Simulation summary

Within r²SCAN0, monoclinic Zn₂MoO₄(SeO₃) [P2₁] is found to have a calculated band gap of 6.5 eV. Within HSE06, B1 ZrC is found to have a calculated band gap of 0.0 eV. monoclinic K₂EuSiSe₅ [P2₁/c] was studied in PBE0, where its calculated band gap equals 3.0 eV. Measurements on K2EuSiSe5 (P21/c) find a band gap of 2.0 eV (monoclinic). Within RPBE, orthorhombic Ba₃ThSe₇ [Imm2] is found to have a calculated band gap of 1.1 eV. 3R-AgInO₂ was studied in rev-vdW-DF2, where its calculated band gap equals 0.3 eV. Experiment gives it a band gap of 2.05 eV (3-layer polytype, powder, diffuse reflectance). Within r²SCAN0, orthorhombic Mg₂GeSe₄ [Pnma] (on the r2SCAN structure) is found to have a calculated band gap of 3.3 eV. As measured, it has a band gap of 2.02 eV (orthorhombic, single crystal). monoclinic HfO₂ [P2₁/c] (on the r2SCAN structure) was studied in PBE0, where its calculated band gap equals 6.5 eV. When it is measured, the band gap is 5.7 eV (monoclinic). α-NiS [P63/mmc] was studied in PBE+D3 (remark: D3 may have made this false), where its calculated band gap equals 0.0 eV. As measured, it has a band gap of 0.15 eV (hexagonal NiAs-type, low-temperature phase, single crystal, optical reflectivity). GaF3 [R-3c] (on the r2SCAN structure) was studied in G₀W₀@r²SCAN, where its calculated band gap equals 10.2 eV. In the lab, GaF3 (R-3c) shows a band gap of 9.6 eV (rhombohedral). Within HSEsol, α-Bi₂Mo₃O₁₂ is found to have a calculated band gap of 3.7 eV. When Bi2Mo3O12 (P21/c) is measured, the band gap is 2.88 eV. tetragonal Sr₃Cu₂Sc₂O₅S₂ [I4/mmm] was studied in HSEsol, where its calculated band gap equals 3.2 eV. In experiments on Sr3Cu2Sc2O5S2 (I4/mmm), the optical gap is 3.1 eV (polycrystal, direct, bulk sample). NbS2Cl2 [C2/m] (on the r2SCAN+rVV10 structure) was studied in G₀W₀@r²SCAN, plus r²SCAN's shift by spin-orbit coupling, where its calculated band gap equals 2.9 eV. As measured, NbS2Cl2 (C2/m) has a band gap of 1.89 eV (single crystal, 298 K, indirect, optical absorption).